Calculated properties

* InGeSb (space group P63mc, #186): r²SCAN+rVV10 computed band gap 0.00 eV
* Mg2VSe4F (space group P21/m, #11): r²SCAN+rVV10 density 4.43 g/cm³, cohesive energy 3.98 eV/atom, states at Fermi level 0.273 per eV per atom
* CuAu5Se3 (space group P1, #1): r²SCAN+rVV10 formation energy -0.05 eV per atom
* SrCaRu4As4 (space group Cmmm, #65): r2SCAN bulk modulus 81 GPa
* Ti3W4B8 (space group Immm, #71): r2SCAN volume 10.0 Å³ per atom
* HfVZn2 (space group Fm-3m, #225): r2SCAN volume 16.1 Å³ per atom
* YZrNi2Si2 (space group Pmn21, #31): r2SCAN bulk modulus 140 GPa
* FeOBr (space group Pca21, #29): r²SCAN+U shear modulus 9 GPa, Young's modulus 23 GPa
* LiGdHfO4 (space group Pnma): r²SCAN+rVV10 formation energy -3.49 eV per atom
* PtSe2 (space group R-3m, #166): r²SCAN+rVV10 volume 22.6 Å³ per atom [experimental value: PtSe2 (P-3m1): volume 20.18 Å³/atom (diffraction)]
* Cu5ScO4 (space group Pc, #7): r2SCAN volume 11.4 Å³ per atom
* CaIrO3F (space group Pca21): r2SCAN net magnetic moment 0.00 μB per atom
* FeHfZrS5 (space group P21/m, #11): r²SCAN+rVV10 volume 20.5 Å³ per atom
* S6O18 (space group R-3, #148): r²SCAN+D4 net magnetic moment 0.00 μB per atom
* MoO(OH) (space group Pmn21, #31): r²SCAN+U largest atomic moment 1.74 μB, magnetisation 0.00 T, lead of parallel spins over the best other order -37 meV per magnetic atom
* CrIr2 (space group I4/mmm, #139): r2SCAN net magnetic moment 0.00 μB per atom
* Cs9(CN)2I7 (space group C2/m, #12): r2SCAN density 4.20 g/cm³, energy above competing phases 37 meV/atom, cohesive energy 3.34 eV/atom
* CuInSnSiN4 (space group P21/c, #14): r²SCAN+rVV10 computed band gap 1.68 eV
* CuAlSnF7 (space group P1, #1): r²SCAN+rVV10 volume 13.3 Å³ per atom
* HfTiCrMn3 (space group P63mc): PBEsol+DMFT at 600 K with a fixed double counting magnetic ions' share of the states at the poorer edge of the gap by DMFT, taken as 0 if there is no gap or a wide band sets it 0.00 %
* In2O3 (space group P21/c, #14): r2SCAN volume 13.3 Å³ per atom [experimental value: In2O3 (R-3c): volume 12.61 Å³/atom (diffraction)]
* Ba2ZnSb2 (space group Ibam): r²SCANh computed least direct gap 1.17 eV, density 5.37 g/cm³, energy above competing phases -66 meV/atom
* ScTi4CoPd14 (space group P4/mmm, #123): PBEsol density 10.27 g/cm³, energy above competing phases 45 meV/atom, states at Fermi level 0.25 per eV per atom
* SnNbSe4 (space group P63/mmc): r²SCAN+rVV10 density 5.50 g/cm³, energy above competing phases 225 meV/atom, cohesive energy 4.01 eV/atom, states at Fermi level 0.31 per eV per atom
* V3(BO3)2 (space group Pnnm, #58), double counting: following, bands: r2scan, kelvin: 600: r²SCAN+DMFT at 600 K share of one kind of magnetic ion in the states at the poorer edge of the gap by DMFT 71 %
* Mn2MoAl (space group Fm-3m): r2SCAN density 6.67 g/cm³, energy above competing phases 73 meV/atom, cohesive energy 4.05 eV/atom, states at Fermi level 0.41 per eV per atom
* BaCo2RuO5 (space group Cm, #8): r²SCAN+U formation energy -1.69 eV per atom
* Y3N (space group I4/mmm, #139): r2SCAN volume 23.6 Å³ per atom
* Cr2TcO6 (space group P42/mnm, #136): r²SCAN+U largest atomic moment 2.31 μB, magnetisation 0.90 T, size of the spin polarisation at Fermi level 100 %, lead of parallel spins over the best other order 16 meV per magnetic atom
* pre-perovskite PbTiO3 (space group I4/m): G₀W₀@r²SCAN (with r²SCAN's spin-orbit coupling added) computed least direct gap by G0W0 with spin-orbit coupling 4.06 eV, computed excess of the least direct gap over the band gap by G0W0 with spin-orbit coupling 0.00 eV
* ScCoNi3As4 (space group Pm): r²SCAN+rVV10 density 7.33 g/cm³, energy above competing phases 84 meV/atom, cohesive energy 4.52 eV/atom, states at Fermi level 0.47 per eV per atom
* CuGa2 (space group Fm-3m, #225): r2SCAN density 7.09 g/cm³, cohesive energy 3.29 eV/atom, states at Fermi level 0.29 per eV per atom